Simulation summary

We ran vdW-DF-cx on stannic oxide (SnO2) (I4/m, no. 87) and found that its computed band gap is 1.52 eV. As measured, SnO2 (P42/mnm) has a band gap of 3.7 eV (n-type). When IrCoNi2Si4 (Pm) (-2.4% biaxial strain in the (001) plane) is calculated with GGA-PBEsol, the computed band gap is 0.00 eV. When MgAlCH (P4/mmm, no. 123) (-1.5% [110] uniaxial strain) is calculated with RPBE, the computed band gap is 0.00 eV. When tungsten disulphide (WS2) (P6_3/mmc, no. 194) ((0001)-plane biaxial strain: -1.5%) is calculated with HSE06@PBE, the computed band gap is 1.37 eV. Measurements on WS2 (layered van der Waals crystal, P63/mmc) find a band gap of 1.4 eV (300 K, ionic liquid-gated ambipolar transistor transfer curves).